Computed values

| crystal | symmetry | case | observed | method | remark | highest optical phonon frequency at Γ [cm⁻¹] |
|---|---|---|---|---|---|---|
| Ga$_{3}$InO$_{6}$ | R3, #146 | +2.4% uniaxial strain along [0001], other dimensions held | - | DFT (PBE) | without LO-TO splitting | 605 |
| Al$_{4}$CuPt | Cmmm, #65 | - | - | PET-MAD-S 1.6 (machine-learned potential) | without LO-TO splitting | 377 |
| CdCl2 | R-3m | +1.5% biaxial strain in the (0001) plane | - | rev-vdW-DF2 | without LO-TO splitting | 220 |
| GeSi$_{3}$ | P2/m, #10 | -2.4% biaxial strain in the (100) plane | Si0.75Ge0.25 (diamond-type random alloy, Fd-3m): highest zone-centre phonon 502 cm⁻¹ (film, 300 K, Raman scattering) | DFT (LDA) | without LO-TO splitting | 512 |